## W2HfTa (space group Fm-3m)
HSE06 results
calculated electronic band gap: 0.0 eV

## open-framework Si (Si24) (space group Cmcm), +2.25% shear strain between [010] and [100]
N12 results
calculated minimum direct energy gap: 0.617 eV
expt.: unstrained Si (Cmcm): smallest direct gap 1.39 eV (powder, optical absorption edge)

## Ga2CuIr2CrTi2 (space group P-4m2)
PBEsol results
ΔH_f: -0.5 eV/atom

## Pb2SnTiO6 (space group Fm-3m)
HSE06 results
calculated electronic band gap: 3.8 eV